DFT results

Crystal, Symmetry, Case, experimental value, Method, Remark, Result
super-tetragonal bismuth ferrite, -, -, "BiFeO3 (R3c): refractive index = 2.6 (film, at 635 nm, approximate, on quartz, grown at 700 °C, transmission)", rev-vdW-DF2, -, threshold energy for strong absorption (10 per micrometer) 1.360 eV; reflectance at 589 nm 30.19 %; real refractive index (589 nm) 3.104; extinction coefficient at 589 nm 0.971; real refractive index (193 nm) 1.691; extinction coefficient at 193 nm 2.012
BiSF, P3m1, -, -, TASK, -, threshold energy for strong absorption (10 per micrometer) 3.492 eV; reflectance at 589 nm 21.02 %; real refractive index (589 nm) 2.693; extinction coefficient at 589 nm 0.000; real refractive index (193 nm) 2.389; extinction coefficient at 193 nm 2.004
Mo₂CdCaO₈, I4̄, same cell size and shape as SrCaMo₂O₈, -, r2SCAN50, -, threshold energy for strong absorption (10 per micrometer) 8.152 eV; reflectance at 589 nm 8.913 %; real refractive index (589 nm) 1.851; extinction coefficient at 589 nm 0.000; real refractive index (193 nm) 2.112; extinction coefficient at 193 nm 0.000
CdAs2, I4122, -1% biaxial strain in the (110) plane, -, PBEsol, -, threshold energy for strong absorption (10 per micrometer) 1.564 eV; reflectance at 589 nm 51.05 %; real refractive index (589 nm) 5.350; extinction coefficient at 589 nm 1.842; real refractive index (193 nm) 1.141; extinction coefficient at 193 nm 2.251
trirutile-type nickel tantalate, -, -, -, HSE06, -, threshold energy for strong absorption (10 per micrometer) 5.487 eV; reflectance at 589 nm 13.58 %; real refractive index (589 nm) 2.167; extinction coefficient at 589 nm 0.000; real refractive index (193 nm) 2.831; extinction coefficient at 193 nm 0.938
orthorhombic germanium telluride, -, at 1 gigapascals, GeTe (R3m) at ambient pressure: refractive index = 6, LDA, doubtful: the cell's symmetry or starting geometry may have kept it from a lower structure, threshold energy for strong absorption (10 per micrometer) 0.544 eV; reflectance at 589 nm 81.05 %; real refractive index (589 nm) 2.731; extinction coefficient at 589 nm 6.611; real refractive index (193 nm) 1.714; extinction coefficient at 193 nm 2.156
bismuth trifluoride, P6₃/mmc, at 10 gigapascals, BiF3 (phase not stated) at ambient pressure: refractive index = 1.74 (at 589 nm), LDA, -, threshold energy for strong absorption (10 per micrometer) 5.439 eV; reflectance at 589 nm 12.43 %; real refractive index (589 nm) 2.089; extinction coefficient at 589 nm 0.000; real refractive index (193 nm) 2.513; extinction coefficient at 193 nm 1.221
MgSn₂O₃, Pmn2₁, "+2% (001) biaxial strain, out-of-plane dimension fixed", -, PBEsol, -, threshold energy for strong absorption (10 per micrometer) 1.586 eV; reflectance at 589 nm 28.00 %; real refractive index (589 nm) 3.046; extinction coefficient at 589 nm 0.744; real refractive index (193 nm) 1.567; extinction coefficient at 193 nm 1.066
GaSnSiN₃, Cc, -, -, r2SCAN, -, threshold energy for strong absorption (10 per micrometer) 2.678 eV; reflectance at 589 nm 24.40 %; real refractive index (589 nm) 2.952; extinction coefficient at 589 nm 0.000; real refractive index (193 nm) 2.240; extinction coefficient at 193 nm 1.351
Cd₂Zn₂S₂SeTe, Ama2, -, -, HSE06, -, threshold energy for strong absorption (10 per micrometer) 3.287 eV; reflectance at 589 nm 20.30 %; real refractive index (589 nm) 2.635; extinction coefficient at 589 nm 0.111; real refractive index (193 nm) 2.402; extinction coefficient at 193 nm 2.120
thortveitite-type indium disilicate, -, at 10 gigapascals, -, LC-ωPBE, -, threshold energy for strong absorption (10 per micrometer) 11.73 eV; reflectance at 589 nm 4.269 %; real refractive index (589 nm) 1.521; extinction coefficient at 589 nm 0.000; real refractive index (193 nm) 1.574; extinction coefficient at 193 nm 0.000
double perovskite strontium aluminum tantalate, -, -, -, DD-r2SCANH, -, threshold energy for strong absorption (10 per micrometer) 6.795 eV; reflectance at 589 nm 10.11 %; real refractive index (589 nm) 1.932; extinction coefficient at 589 nm 0.000; real refractive index (193 nm) 2.463; extinction coefficient at 193 nm 0.023
Al₆TeSe₂S₃, P3m1, -, -, rev-vdW-DF2, -, threshold energy for strong absorption (10 per micrometer) 2.615 eV; reflectance at 589 nm 27.31 %; real refractive index (589 nm) 3.188; extinction coefficient at 589 nm 0.056; real refractive index (193 nm) 1.599; extinction coefficient at 193 nm 2.274
CdCu₂SiTe₄, Ama2, -, -, TM, -, threshold energy for strong absorption (10 per micrometer) 1.301 eV; reflectance at 589 nm 34.39 %; real refractive index (589 nm) 3.596; extinction coefficient at 589 nm 0.895; real refractive index (193 nm) 1.431; extinction coefficient at 193 nm 2.245
Lu2Pt2O7, Fd-3m, "-3.6% biaxial strain in the (111) plane, other dimensions held", -, HSE06, -, threshold energy for strong absorption (10 per micrometer) 4.681 eV; reflectance at 589 nm 17.38 %; real refractive index (589 nm) 2.430; extinction coefficient at 589 nm 0.000; real refractive index (193 nm) 2.274; extinction coefficient at 193 nm 1.454
carbon tetrachloride, I4̄2m, -, -, evGW@r2SCAN, -, threshold energy for strong absorption (10 per micrometer) 10.72 eV; reflectance at 589 nm 4.794 %; real refractive index (589 nm) 1.561; extinction coefficient at 589 nm 0.000; real refractive index (193 nm) 1.649; extinction coefficient at 193 nm 0.000
sodium aluminum tungstate, P3̄m1, same cell size and shape as InAlW₂O₈, "unstrained NaAlW2O8 (orthorhombic): refractive index = 1.702 (at 589 nm, greatest principal value)", r2SCAN, -, threshold energy for strong absorption (10 per micrometer) 5.181 eV; reflectance at 589 nm 9.053 %; real refractive index (589 nm) 1.861; extinction coefficient at 589 nm 0.000; real refractive index (193 nm) 1.806; extinction coefficient at 193 nm 0.810
Sr₃GeO, Pnma, at 6 gigapascals, -, HSE06, "doubtful: the k-mesh, or the interpolation on it, may be too coarse", threshold energy for strong absorption (10 per micrometer) 1.080 eV; reflectance at 589 nm 33.42 %; real refractive index (589 nm) 3.432; extinction coefficient at 589 nm 0.989
magnesium molybdate, P4/nbm, -, "MgMoO4 (C2/m): refractive index = 1.84 (powder, at 589 nm, greatest principal value, grain immersion in white light)", r2SCAN, -, threshold energy for strong absorption (10 per micrometer) 3.451 eV; reflectance at 589 nm 18.59 %; real refractive index (589 nm) 2.516; extinction coefficient at 589 nm 0.000; real refractive index (193 nm) 2.247; extinction coefficient at 193 nm 0.903
Zr2HfS2Se4, P3m1, -0.75% biaxial strain in the (0001) plane, -, PBEsol0, -, threshold energy for strong absorption (10 per micrometer) 2.613 eV; reflectance at 589 nm 29.53 %; real refractive index (589 nm) 3.380; extinction coefficient at 589 nm 0.000; real refractive index (193 nm) 2.613; extinction coefficient at 193 nm 1.749
Ga₄N₃P, Cm, -, -, LAK, -, threshold energy for strong absorption (10 per micrometer) 3.557 eV; reflectance at 589 nm 20.19 %; real refractive index (589 nm) 2.625; extinction coefficient at 589 nm 0.121; real refractive index (193 nm) 2.760; extinction coefficient at 193 nm 1.566
chalcopyrite CuBSe₂, I4̄2d, -, -, PBEsol, -, threshold energy for strong absorption (10 per micrometer) 2.436 eV; reflectance at 589 nm 35.02 %; real refractive index (589 nm) 3.898; extinction coefficient at 589 nm 0.067; real refractive index (193 nm) 2.593; extinction coefficient at 193 nm 2.114
HfV2WO10, P4, at 5 GPa, -, PBEsol, -, threshold energy for strong absorption (10 per micrometer) 3.144 eV; reflectance at 589 nm 21.06 %; real refractive index (589 nm) 2.689; extinction coefficient at 589 nm 0.134; real refractive index (193 nm) 1.802; extinction coefficient at 193 nm 1.262
orthorhombic magnesium silicon nitride, -, at 6 gigapascals, -, PBEsol, -, threshold energy for strong absorption (10 per micrometer) 5.418 eV; reflectance at 589 nm 13.66 %; real refractive index (589 nm) 2.173; extinction coefficient at 589 nm 0.000; real refractive index (193 nm) 2.933; extinction coefficient at 193 nm 0.862
KP₃O₈, C2/m, -, -, SCAN+rVV10, -, threshold energy for strong absorption (10 per micrometer) 7.619 eV; reflectance at 589 nm 5.892 %; real refractive index (589 nm) 1.641; extinction coefficient at 589 nm 0.000; real refractive index (193 nm) 1.866; extinction coefficient at 193 nm 0.036
SnHf₂S₄Se₂, P3m1, -0.75% biaxial strain parallel to (0001), -, HSE06+D3(BJ), -, threshold energy for strong absorption (10 per micrometer) 2.525 eV; reflectance at 589 nm 28.57 %; real refractive index (589 nm) 3.296; extinction coefficient at 589 nm 0.027; real refractive index (193 nm) 2.547; extinction coefficient at 193 nm 1.678
PbSn₃O₈, Pm, +2% biaxial strain parallel to (001), -, HSE06, -, threshold energy for strong absorption (10 per micrometer) 3.056 eV; reflectance at 589 nm 16.37 %; real refractive index (589 nm) 2.357; extinction coefficient at 589 nm 0.063; real refractive index (193 nm) 2.112; extinction coefficient at 193 nm 0.670
CdMgSe₂, Amm2, +0.5% biaxial strain parallel to (100), -, SOGGA, -, threshold energy for strong absorption (10 per micrometer) 2.828 eV; reflectance at 589 nm 21.67 %; real refractive index (589 nm) 2.725; extinction coefficient at 589 nm 0.201; real refractive index (193 nm) 2.362; extinction coefficient at 193 nm 2.006
GeSnO3, Pm-3m, -, -, HSEsol, -, threshold energy for strong absorption (10 per micrometer) 3.948 eV; reflectance at 589 nm 19.46 %; real refractive index (589 nm) 2.579; extinction coefficient at 589 nm 0.000; real refractive index (193 nm) 1.327; extinction coefficient at 193 nm 2.402
Bi6O8Te, R-3, -, -, PBEsol, -, threshold energy for strong absorption (10 per micrometer) 2.199 eV; reflectance at 589 nm 34.27 %; real refractive index (589 nm) 3.809; extinction coefficient at 589 nm 0.234; real refractive index (193 nm) 1.595; extinction coefficient at 193 nm 1.654
Ca3P2, P63/mmc, -, -, DSH, -, threshold energy for strong absorption (10 per micrometer) 3.365 eV; reflectance at 589 nm 18.12 %; real refractive index (589 nm) 2.482; extinction coefficient at 589 nm 0.000; real refractive index (193 nm) 1.911; extinction coefficient at 193 nm 1.689
double perovskite tricalcium tungstate, -, under uniaxial strain of -1.2% in the [100] direction, -, PBEsol, -, threshold energy for strong absorption (10 per micrometer) 3.633 eV; reflectance at 589 nm 16.45 %; real refractive index (589 nm) 2.364; extinction coefficient at 589 nm 0.000; real refractive index (193 nm) 1.933; extinction coefficient at 193 nm 0.343